* Ag₂InGaO₄ in P3̄m1: M06-HF calculated band gap 9.51 eV
* MgPd₅ in Cmmm, pressurized to 4.5 GPa: MS2 calculated band gap 0.00 eV
* MnIr₃ in P4/mmm: WC (remark: not the ground state) calculated band gap 0.00 eV
* MgV2S6 in C2/m, +3% biaxial strain in the (001) plane: HSE06 calculated band gap 1.42 eV
* Be₃Zn₂Se₅ in R3m: HSE06 calculated band gap 3.17 eV
* KLaO₂ in R3̄m: r2SCAN+D3(BJ) calculated band gap 4.24 eV
* Zr₂VW in R3̄m: HISS calculated band gap 0.00 eV
* orthorhombic copper germanate, -1.5% [010] uniaxial strain, lateral dimensions fixed: HSE06+D3(BJ) (remark: not the ground state) calculated band gap 3.41 eV [observed: unstrained CuGeO3 (Pmma): optical gap 3.5 eV (roughly, at an unstated temperature, from the absorption edge)]
* MoSTe in Cm, -1.5% uniaxial strain along [010]: HSE06+D3(BJ) calculated band gap 1.08 eV
* KCuO₂ (potassium cuprate(III)) in Cmcm: r2SCAN calculated band gap 1.27 eV
* ScCu₂YO₄ in P3̄m1: r2SCAN+D3(BJ)-ATM calculated band gap 2.68 eV
* ZrMo₃Ga₂C₂ in P3m1: r2SCAN calculated band gap 0.00 eV
* Te₂As₂S in R3̄m, pressurized to 1 GPa: ωB97X calculated band gap 4.98 eV
* CsIrS₂ in R3̄m: SOGGA calculated band gap 1.11 eV
* ilmenite-type LiTaO3 in R-3: BLYP calculated band gap 4.48 eV [observed: LiTaO3 (R3c): band gap 4.53 eV (powder, diffuse reflectance)]
* SnNb2O6 in C2/c, -3.6% uniaxial strain along [100]: HSE06 calculated band gap 2.47 eV [observed: unstrained SnNb2O6 (C2/c): band gap 2.3 eV]
* Th2N2Se in P-3m1, -2% uniaxial strain along [1-100]: AK13 calculated band gap 2.30 eV
* MgSiO3 post-perovskite in Cmcm: DD-r2SCANH calculated band gap 9.00 eV [observed: MgSiO3 (enstatite, Pbca): band gap 8.8 eV (300 K, normal-incidence specular reflectance)]
* YAg₂In₄ in P4/mmm, fixed ScAg₂In₄ cell: HSE06 calculated band gap 0.00 eV
* ZrTiAs₂ in R3̄m: HSE06 calculated band gap 0.00 eV
* MgHgS₂ in Cm: PBEsol calculated band gap 1.25 eV
* YAu₄ in I4/mmm: vdW-DF-cx calculated band gap 0.00 eV
* RbKAu₂SeS in Amm2: HSE06 calculated band gap 2.80 eV
* rock salt gallium telluride in Fm3̄m: HSE06 calculated band gap 0.00 eV [observed: GaTe (layered, C2/m): band gap 1.66 eV (300 K)]